DFT results

PBE0 run on ordered Sn0.5Si0.5O2 (Cmmm, orthorhombic) finished: calculated smallest direct gap = 4.343 eV
AM05 run on barium ferroniobate (Ba2FeNbO6) (P4/mmm, tetragonal) (remark: not the ground state) finished: formation energy = -2.6 eV per atom
PBE+D3(BJ) run on TiSnS4 (P3m1, trigonal), -2% equibiaxial strain in (0001) finished: volume = 20 Å³ per atom
DFT-LDA run on CuAu-ordered In0.5Ga0.5Sb (remark: doubtful: it includes the strain energy of another functional's geometry) finished: energy relative to the C222 structure = -98.92 meV/atom
MACE-MPA-0 (machine-learned potential) run on Sr3Hf2TaO9 (P4/mmm, tetragonal) finished: lowest optical phonon at the zone centre (negative if imaginary) = -27.95 cm⁻¹
DFT (PBE) run on Cd2Zn3O5 (I-4m2) (remark: doubtful: it includes the strain energy of another functional's geometry) finished: formation energy = -1.2 eV per atom
GW (G0W0 from PBE) run on ordered Mg0.25Zn0.75O (Amm2, orthorhombic), +2.25% strain along [001], no Poisson relaxation finished: calculated band gap = 2.5 eV; vs lab value: Mg0.25Zn0.75O (alloy, wurtzite, P63mc): band gap 3.8 eV (film, 300 K, optical absorption)
MACE-MPA-0 (machine-learned potential) run on CrAl2B2 (Imm2, orthorhombic) (remark: doubtful: it relaxed to a cell whose proportions differ from the given one's by over 8%) finished: formation energy = 0.1 eV per atom
r²SCAN+SOC run on Li2SrTa2S7 (I4/mmm), at 8 GPa (remark: doubtful: the average over energy may be far from the value at the Fermi level itself, and can even change the other way) finished: density of states within about 0.4 eV of the Fermi level = 0.117 states/eV per atom
PBE0@PBE run on CaBiS2F (P4/nmm, tetragonal), in the unit cell of SrBiS2F (remark: doubtful: the k-points may have missed a band edge, or a crossing of bands) finished: calculated band gap = 1.9 eV
PET-MAD-S 1.6 (machine-learned potential) run on Zr2As3Se (P4mm) finished: formation energy = -1.1 eV per atom
DFT (PBEsol) run on Cu3PSb (P-6m2, hexagonal), 5 GPa finished: lattice constant a = 3.895 Å, lattice constant c = 6.663 Å, density = 6.512 g/cm³, mean distance to the nearest neighbour = 2.238 Å, shortest distance from P to its first shell of neighbours = 2.130 Å, longest distance from P to its first shell of neighbours = 2.249 Å
DFT (PBEsol) run on Hf2ZrSnO8 (Pmm2, orthorhombic) (remark: doubtful: it includes the strain energy of another functional's geometry) finished: formation energy = -3.0 eV per atom
GFN1-xTB (tight binding) run on ordered W0.5Mo0.5SSe (Pm, monoclinic), -3% equibiaxial strain in (001) (remark: doubtful: it relaxed to a cell whose proportions differ from the given one's by over 8%) finished: lowest optical phonon at the zone centre (negative if imaginary) = 111.9 cm⁻¹
DFT-LDA run on Mo2Se3Te (P3m1) finished: calculated smallest direct gap = 1.155 eV; vs lab value: Mo2Se3Te (alloy, P63/mmc): optical gap 1.42 eV (1 layer, photoluminescence peak)
revTPSS run on CaAg (Cmcm, orthorhombic) (remark: doubtful: it includes the strain energy of another functional's geometry) finished: formation energy = -0.2 eV per atom; vs lab value: formation enthalpy -56 kJ/mol (by solution calorimetry)
r2SCAN meta-GGA run on YSc5N6 (Pmmm, orthorhombic), -1% equibiaxial strain in (001) finished: lattice constant a = 3.200 Å, lattice constant b = 4.545 Å, lattice constant c = 9.767 Å, density = 4.649 g/cm³, mean distance to the nearest neighbour = 2.250 Å, shortest distance from N to its first shell of neighbours = 2.232 Å
r2SCAN meta-GGA run on Co3Ru2Si10 (I4/mmm) finished: formation energy = -0.4 eV per atom
PET-OMAD-S (machine-learned potential) run on Ca2YCP (P4/mmm, tetragonal) finished: volume = 22 Å³ per atom
DFT (PBEsol) run on wurtzite beryllium monoxide, +0.5% equibiaxial strain in (0001) finished: static dielectric constant = 7; vs lab value: unstrained BeO (P63mc): static permittivity 6.7 (ceramic)
PBE+D3(BJ) run on ordered WS1.5Se0.5 (P3m1, trigonal) finished: lowest optical phonon at the zone centre (negative if imaginary) = 29.08 cm⁻¹, mean electronic relative permittivity = 12.07, long-wavelength refractive index (mean over directions) = 3.474
DFT (PBE) run on ordered Ga1.5Al1.5N2P (Cm, monoclinic) finished: density of states within about 0.4 eV of the Fermi level = 0.032 states/eV per atom
r2SCAN meta-GGA run on ordered Cd0.5Zn0.5SnO3 (R3, rhombohedral) finished: volume = 12 Å³ per atom
r2SCAN meta-GGA run on LiNbO3-type lithium metatantalate, -0.75% strain applied along the [11-20] axis finished: volume = 10 Å³ per atom; vs lab value: unstrained LiTaO3 (R3c): volume 10.56 Å³/atom (diffraction)
TPSS run on ordered W0.5Mo0.5PAs (Cm, monoclinic), -1% strain applied along the [001] axis finished: density of states within about 0.2 eV of the Fermi level = 0.181 states/eV per atom
Tersoff (force field) run on Si5C (I-4m2, tetragonal), -1% strain applied along the [001] axis (remark: doubtful: it relaxed to a cell whose proportions differ from the given one's by over 8%) finished: energy relative to the unstrained cell = 0.584 meV/atom, uniaxial stress, positive in tension = -1.150 GPa
DFT (PBE) run on ordered W0.5Mo0.5O3 (Pmm2, orthorhombic) finished: lowest optical phonon at the zone centre (negative if imaginary) = -312.1 cm⁻¹
PBE+D4 run on GaP (R-3m) finished: electron effective mass = 0.28 electron masses; vs lab value: GaP (F-43m): electron mass 0.35 m_e (298 K)
DFT-LDA run on ScMn2AlC (P4/mmm, tetragonal), ferromagnetic order (remark: doubtful: it includes the strain energy of another functional's geometry) finished: formation energy = -0.2 eV per atom
DFT-LDA run on wilkmanite (trinickel tetraselenide) (C2/m, monoclinic), +1.5% equibiaxial strain in (010) finished: density of states within about 0.2 eV of the Fermi level = 0.603 states/eV per atom
optB88-vdW run on HfMoN2 (P-6m2, hexagonal) finished: volume = 13 Å³ per atom
DFT (PBEsol) run on ordered Sn0.25Si0.75O2 (Pmmm, orthorhombic) finished: volume = 9 Å³ per atom